Simulation summary

crystal & space group & system & method & average volume per atom [A^3/atom] & experimental value \\
\hline
Ti3Bi & Cmcm & treated as non-magnetic & DFT-r2SCAN & 18 & - \\
Mg3Pd & Pnma & - & DFT-PBE & 20 & Mg3Pd (P63cm): volume 19.39 Å³/atom (293 K, diffraction) \\
CuSe2Cl & I2_12_12_1 & - & r²SCAN+rVV10 & 24 & - \\
Tl4HgTe3 & Ibam & - & r²SCAN+rVV10 & 32 & - \\
SrFe2O4 & Cmc2_1 & - & DFT-r2SCAN & 14 & SrFe2O4 (P21/c): volume 14.32 Å³/atom (diffraction) \\
BaAuSb & P63/mmc & - & DFT-r2SCAN & 31 & volume 30.23 Å³/atom (diffraction) \\
CrSe2 & Pnnm & - & DFT-r2SCAN & 20 & - \\
TiTaCrB6 & P-6m2 & - & DFT-r2SCAN & 9 & - \\
RbCaYF6 & F-43m & - & DFT-r2SCAN & 19 & - \\
Zr4Cd2In & Cmmm & - & DFT-r2SCAN & 22 & - \\
spinel ZnV2O4 & - & - & DFT-PBE & 11 & volume 10.62 Å³/atom (diffraction) \\
Mg3Au & P6_3/mmc & - & DFT-PBEsol & 20 & volume 19.72 Å³/atom (diffraction) \\